Benchmark for β-AgI3O8

Volume. Calculations give 15.6 Å³/atom with r²SCAN+rVV10 and 16.35 Å³/atom with r²SCAN. Measurements give 16.15 Å³/atom (293 K, diffraction).